Simulation summary

Ta2WCN2 [P3m1]
functional: WC
density of states within about 0.2 eV of the Fermi level: 0.113 states/eV per atom

hexagonal MoS2Te2V [P-6m2]
functional: PET-OMat-S (machine-learned potential)
remark: doubtful: it includes the strain energy of another functional's geometry
formation energy: -0.49 eV per atom

B2 NbRu
functional: GGA-PBEsol
density of states within about 0.2 eV of the Fermi level: 1.532 states/eV per atom
mean Fermi velocity: 3.449 10⁵ m/s

cubic trinickel aluminide [Pm-3m], on the lattice of Pt3Al
functional: GGA-PBEsol
net magnetic moment: 0.21 μB per atom
expt.: unstrained Ni3Al (L12, Pm-3m): saturation moment per atom 0.0575 μB

trigonal Mg2O3Zn [P-3m1], +3% biaxial strain in the (0001) plane
functional: HSE03
calculated band gap: 4.33 eV

orthorhombic Na4O9P2Ti [Cmme], +1% uniaxial strain along [001]
functional: r2SCAN meta-GGA
volume: 12.9 Å³ per atom

tetragonal Fe2MnNi9 [P4/mmm], +0.8% biaxial strain in the (001) plane
functional: GGA-PBEsol
lattice constant a: 3.524 Å
lattice constant c: 10.38 Å
density: 8.950 g/cm³
mean distance to the nearest neighbour: 2.459 Å
shortest distance from Mn to its first shell of neighbours: 2.492 Å
longest distance from Mn to its first shell of neighbours: 2.492 Å

tetragonal Cu2LiNaSe2 [P4mm]
functional: PW91
volume: 18.3 Å³ per atom

kesterite-type copper zinc tin sulfide
functional: WC
volume: 19.8 Å³ per atom
expt.: volume 20.02 Å³/atom (293 K, diffraction)

PdNi [P-6m2], -0.75% biaxial strain in the (10-10) plane
functional: AM05
volume: 12.6 Å³ per atom

hexagonal AlIn2O6Sc [P-6m2]
functional: GGA-PBE
shear modulus (Hill average): 68.72 GPa
Young's modulus (Hill average): 180.9 GPa
elastic constant C11: 255.7 GPa
elastic constant C12: 146.5 GPa
elastic constant C13: 104.2 GPa

cubic Ag6AsO8P [P23]
functional: SCAN
remark: doubtful: the gap is so narrow that the bands may be crossed or inverted
calculated smallest direct gap: 0.197 eV